DFT results

compound; symmetry; method; result; expt.
Ag2GeLaSi; #107; DFT-r2SCAN; "small-sphere absorption in water over the 400–700 nm range 14 μm²/μm³; small-sphere absorption in water over the 700–1350 nm range 7.6 μm²/μm³"; -
KVNiAs2; I-4m2; DFT-r2SCAN; electron effective mass 1.60 mₑ; -
Ca2YGaTe5; Cmc21; r2SCAN+rVV10; "Te 5p electron count per atom (filled states) 4.8; normalized first moment of the occupied Te 5p projected density of states about the VBM -2.02 eV"; -
TiFeNi14; P4/mmm; DFT-r2SCAN; "average Ti Bader charge 1.43 e; average Fe Bader charge 0.56 e; average Ni Bader charge -0.14 e"; -
VCoRuIr; Pmmm; DFT-r2SCAN; "spectral width of the indefinite-permittivity range 0.00 eV; mean imaginary dielectric constant ε₂ due to interband transitions at wavelengths of 800 to 2500 nm 70"; -
C14H20O8; #5; r2SCAN+rVV10; atomic volume 8 Å^3/atom; volume = 8.98 Å³/atom (298 K, diffraction)
Ir2ZnGa; P4/mmm; DFT-r2SCAN; "Ir–Ga nearest-neighbor distance 2.61 Å; Ir–Zn nearest-neighbor distance 2.61 Å"; -
intermetallic Pt12Cu3Al; #123; DFT-r2SCAN; D(E_F) 0.80 per eV per atom; -
Ba6Ag2O; P21/c; DFT-HSE06; computed energy band gap 0.0 eV; -
thulium ruthenium germanide (TmRu2Ge2); #139; DFT-r2SCAN; "modulus of rigidity 63.2 GPa; Young's modulus 167 GPa; Poisson's ratio 0.32; density ρ 9.90 g/cm³; bulk modulus 153 GPa; universal anisotropy index (5G_V/G_R + K_V/K_R − 6) 0.23"; -
C3Nb2S3V4; #15; DFT-r2SCAN; "mean Nb Bader volume 11.7 Å³; mean V Bader volume 8.7 Å³; mean C Bader volume 11.5 Å³; mean S Bader volume 18.2 Å³"; -
intermetallic YRhPdSn; #216; DFT-r2SCAN; "interband ε_2 at 0.5 eV 39; interband ε_2 at 0.75 eV 20; interband ε_2 at 1 eV 20; interband ε_2 at 1.25 eV 12; interband ε_2 at 1.5 eV 18; interband ε_2 at 2 eV 11"; -
manganese iron germanide (Mn5FeGe3); #193; DFT-r2SCAN; "Mn 3d projected DOS at the Fermi level (states/eV per Mn atom) 0.70; Fe 3d projected DOS at the Fermi level (states/eV per Fe atom) 0.64; Ge 4s projected DOS at the Fermi level (states/eV per Ge atom) 0.032; Ge 4p projected DOS at the Fermi level (states/eV per Ge atom) 0.20"; -
LaRuAl4Si2; P4/mmm; DFT-r2SCAN; "Al 3p electron count per atom (filled states) 1.9; aluminum 3p band centre (filled states only, Fermi level at zero) -3.99 eV; Si 3p electron count per atom (filled states) 2.9; silicon 3p band centre (filled states only, Fermi level at zero) -3.75 eV"; -
Cs2Rb2ZnP2; R-3m; r2SCAN+rVV10; "Cs 5p electron count per atom (filled states) 6.0; normalized first moment of the occupied Cs 5p projected density of states about the VBM -9.42 eV; Rb 4p electron count per atom (filled states) 6.0; normalized first moment of the occupied Rb 4p projected density of states about the VBM -12.09 eV; Zn 3d electron count per atom (filled states) 9.9; normalized first moment of the occupied Zn 3d projected density of states about the VBM -6.71 eV"; -
NaO5TeV; #14; DFT-r2SCAN; "m*_DOS (electrons) 6.9 mₑ; electron effective density of states (Nc) at 300 K 4.5e+20 per cm³; energy distance from the lowest conduction band to the next 0.00 eV; hole effective mass 3.5 mₑ; m_h* (DOS) 5.4 mₑ; effective density of states in the valence band at 300 K 3.1e+20 per cm³"; -
SrPt3In3; Pmmn; DFT-r2SCAN; "interband ε_2 at 0.5 eV 82; interband ε_2 at 0.75 eV 60; interband ε_2 at 1 eV 42; interband ε_2 at 1.25 eV 29; interband ε_2 at 1.5 eV 20; interband ε_2 at 2 eV 13"; -
intermetallic Pd2Cu4Au3; #12; DFT-r2SCAN; "plasma frequency ω_p 6.52 eV; Fermi velocity v_F (rms) 8.58 ×10⁵ m/s; ρλ 10.4 ×10⁻¹⁶ Ω m²; minimum unscreened plasma frequency 6.14 eV; ħω_p (max) 6.83 eV; ρλ product along the best axis 9.92 ×10⁻¹⁶ Ω m²"; -
magnesium palladium phosphide (MgPd6P); #148; DFT-r2SCAN; mean imaginary dielectric constant ε₂ due to interband transitions at wavelengths of 800 to 2500 nm 23; -
C18H20N6O10; #5; r2SCAN+rVV10; B_0 19 GPa; -
InN2SbZr4; #187; DFT-r2SCAN; formation energy from the elements -1.2 eV per atom; -
CN7Ti8; #225; DFT-r2SCAN; "plasma frequency ω_p 5.83 eV; Fermi velocity v_F (rms) 5.70 ×10⁵ m/s; ρλ 8.78 ×10⁻¹⁶ Ω m²"; -
Ge2La6S14Zn; #143; DFT-HSE06; "computed direct band gap 3.00 eV; computed electronic band gap E_g with SOC included 2.83 eV"; -
silver rhodium fluoride (Ag3RhF6); #14; DFT-r2SCAN; r2SCAN-calculated gap in the absence of spin-orbit effects 1.37 eV; -